DFT results

With r2SCAN+rVV10 with HSE06 band edges, we obtain for P213 RuSi(110) on P3221 SiO2(01-11) a VBM of the film relative to the substrate of 4.06 eV and a CBM of the film relative to the substrate of -3.11 eV.
Calculations on the GaN/amorphous Al₀.₉Ho₀.₁O₁.₂₉N₀.₁₄ interface with r2SCAN with hybrid band edges (remark: a learned potential made the glass; 4f levels left out) yield a valence-edge offset (barrier for holes) of 0.727 eV.
With r2SCAN+rVV10, we obtain for WSTe on InSe an interlayer binding energy of 14.6 meV/Å^2, an interlayer spacing of 3.71 Å and an interfacial dipole of -0.123 eV.
With r2SCAN with HSE06 band edges, we obtain for TiB2 on Si(001) (remark: this method failed a lab check: a barrier's change between two nitrides or other such compounds on Si or Ge) a Schottky barrier Φn of 0.381 eV and a Schottky barrier Φp of 0.738 eV.
With r²SCAN, we obtain for Cu2Sb-type MnAlGe in P4/nmm, tetragonal a misfit strain for the best symmetry-preserving match to Si(001) of 0.2 %, a smallest commensurate supercell area on Si(001) with at most 2% strain of 15 Å², a lattice mismatch strain with Si(001) for the best simple match that retains symmetry of 0.2 % and a strain ε at the optimal simple lattice match with Si(001) of 0.2 %.
Calculations on a P6₃/mmc Mg(10-11)/Fm-3m TiC(100) stack with r2SCAN+rVV10 yield a work of interfacial separation of 2.19 J/m^2, a shortest distance across the interface of 2.16 Å and a contact potential difference Φ(film) − Φ(substrate) of -0.776 eV.
Calculations on Pd/CdSe(0001) with r2SCAN with HSE06 band edges (remark: this method failed a lab check: a barrier's change between two contacts on one III–V crystal; this method failed a lab check: a barrier's change between two nitrides or other such compounds on Si or Ge) yield a Schottky barrier Φn of 0.0821 eV and a Schottky barrier Φp of 1.33 eV. As measured, Pd on CdSe has a Schottky barrier for electrons of 0.42 eV (n-type).
With r2SCAN+rVV10 with HSE06 band edges, we obtain for R-3 MgTiO₃(01-12) covered by R-3m B₆O(01-12) a VBM of the film relative to the substrate of 2.95 eV and a CBM of the film relative to the substrate of 0.485 eV.
With r2SCAN+rVV10, we obtain for a Fm-3m InTe(110)/P6₃/mmc BaAgP(10-12) stack, fit 4 a shortest distance across the interface of 2.52 Å and an interfacial dipole of 1.35 eV.
With r2SCAN+rVV10 with HSE06 band edges, we obtain for I4₁/amd YVO₄(110) covered by P6₃mc GaN(10-10) a VBM of the film relative to the substrate of 1.42 eV and a CBM of the film relative to the substrate of 0.161 eV.
With r2SCAN+rVV10 with HSE06 band edges, we obtain for P6₃/mmc WSe₂(0001) covered by Pnma SrY₂O₄(100) a VBM of the film relative to the substrate of -0.175 eV and a CBM of the film relative to the substrate of 3.71 eV.
With r2SCAN+rVV10, we obtain for a Pm-3m NdZn(100)/Pnma Sb₂S₃(100) stack a shortest distance across the interface of 2.32 Å and an interfacial dipole of -0.384 eV.
With r²SCAN, we obtain for β-GaO(OH) in Pmn2₁, orthorhombic a cell volume per atom of 7.9 Å^3/atom. In experiments on GaO(OH) (Pnma), the volume is 8.22 Å³/atom (293 K, diffraction).
Calculations on the junction between La₀.₅Bi₀.₅Al₀.₇₅Sc₀.₂₅O₃ and Ba₀.₅Sr₀.₅TiO₃ grown on SrTiO₃(001) with a dielectric-dependent hybrid+SOC yield a VBM of the first layer relative to the second layer of 0.211 eV, a computed band gap Eg of the first layer of 4.23 eV and a computed band gap Eg of the second layer of 3.30 eV.
Calculations on Zn₂AsI in I-42d, tetragonal with HSE06 with spin-orbit coupling where it matters, averaged at 300 K, over all directions yield a HSE06 mean hole effective mass mh* of 0.53 mₑ.
Calculations on a Pna2₁ MgGeN₂(010)/P6₃/mmc InGaO₃(0001) stack with r2SCAN+rVV10 yield a work of interfacial separation of 2.25 J/m^2, a shortest distance across the interface of 1.73 Å and an interfacial dipole of -0.460 eV.
With r2SCAN+rVV10, we obtain for P42/mnm IrO2(100) on Pm-3m SrTiO3(110) (remark: this method failed a lab check: work of separation) a work of interfacial separation of 2.39 J/m^2.
Calculations on a R3m InSe(0001)/I4₁/amd CaCrO₄(110) stack, fit 2 with r2SCAN+rVV10 yield a work of interfacial separation of 0.193 J/m^2, a shortest distance across the interface of 2.97 Å and an interfacial dipole of -0.0712 eV.
Calculations on I-42d CuGaTe2(110) on Cmc21 BaMgF4(010) with r2SCAN+rVV10 with HSE06 band edges yield a VBM of the film relative to the substrate of 5.90 eV and a CBM of the film relative to the substrate of -2.36 eV.
Calculations on F-43m InP(100) covered by Pnma BiCuS₂(001) with r2SCAN+rVV10 with HSE06 band edges yield a VBM of the film relative to the substrate of -0.122 eV and a CBM of the film relative to the substrate of -0.302 eV.
With r2SCAN+rVV10 with HSE06 band edges, we obtain for Cmcm La3TaO7(100) on R-3m NaInSe2(01-12) a VBM of the film relative to the substrate of 0.886 eV and a CBM of the film relative to the substrate of 4.03 eV.
Calculations on an I4/mmm Pt₂Si(112)/P6/mmm YB₂(11-20) stack with r2SCAN+rVV10 yield a work of interfacial separation of 3.58 J/m^2, a shortest distance across the interface of 2.17 Å and a contact potential difference Φ(film) − Φ(substrate) of 2.31 eV.
Calculations on a Pm-3m NbIr₃(110)/P4₂/mnm SnO₂(110) stack with r2SCAN+rVV10 yield a shortest distance across the interface of 2.08 Å and an interfacial dipole of -1.62 eV.
Calculations on Cmce KO(111) covered by P-3m1 SnS₂(0001) with r2SCAN+rVV10 with HSE06 band edges yield a VBM of the film relative to the substrate of -1.05 eV and a CBM of the film relative to the substrate of -3.00 eV.